## barium chromate(V) (space group R$\bar{3}$m), +0.75% biaxial strain in the (10-10) plane
MS-PBEl results
remark: doubtful: the cell's symmetry or starting geometry may have kept it from a lower structure
N(E) within ~0.4 eV of E$_{F}$: 0.398 states/eV per atom
spin polarization near the Fermi level: 100 %
maximum site-projected spin moment: 0.943 Bohr magnetons

## Pd3Ga7 (space group Im-3m)
LDA+SOC results
remark: doubtful
N(E) within ~0.4 eV of E$_{F}$: 0.282 states/eV per atom

## C$_{2}$HfN$_{5}$Nb$_{6}$ (space group Imm2)
GGA-PBEsol results
N(E) within ~0.4 eV of E$_{F}$: 0.415 states/eV per atom

## BaBi$_{4}$Br$_{2}$O$_{6}$ (space group I4/mmm)
LDA results
N(E) within ~0.4 eV of E$_{F}$: 0.174 states/eV per atom

## Ba4TiRu3O12 (space group R-3m), at 7.5 GPa
MS1 results
remark: doubtful: the average over energy may be far from the value at the Fermi level itself, and can even change the other way
N(E) within ~0.4 eV of E$_{F}$: 0.308 states/eV per atom
spin polarization near the Fermi level: -42.34 %

## Ca2La2CuAgO8 (space group Amm2), on the lattice of Ba2La2CuAgO8
BEEF-vdW results
N(E) within ~0.4 eV of E$_{F}$: 0.283 states/eV per atom

## L12 FePd3 (space group Pm-3m), spins alternating (111) planes
MS1 results
N(E) within ~0.4 eV of E$_{F}$: 0.901 states/eV per atom
maximum site-projected spin moment: 3.567 Bohr magnetons
energy relative to the ferromagnetically initialized state: 171.9 meV per Fe atom
measured: FePd3 (ordered AuCu3 type, Pm-3m): ordered moment = 2.73 μB (for Fe)

## Ni2Pd4Cu3In3 (space group P3m1), at 9 GPa
SCAN results
remark: doubtful: the average over energy may be far from the value at the Fermi level itself, and can even change the other way
N(E) within ~0.4 eV of E$_{F}$: 0.484 states/eV per atom

## Ti3TaCo4Al4 (space group Pmm2)
r²SCAN results
N(E) within ~0.4 eV of E$_{F}$: 0.916 states/eV per atom

## Ba$_{2}$GeMg$_{6}$Si$_{2}$ (space group Amm2)
HSE06 results
N(E) within ~0.4 eV of E$_{F}$: 0.305 states/eV per atom

## Au$_{4}$BiSbSn$_{2}$ (space group Cccm)
r²SCAN results
N(E) within ~0.4 eV of E$_{F}$: 0.438 states/eV per atom

## Ba$_{3}$CaO$_{9}$Pb$_{2}$ (space group P$\bar{3}$m1)
BEEF-vdW results
N(E) within ~0.4 eV of E$_{F}$: 0.898 states/eV per atom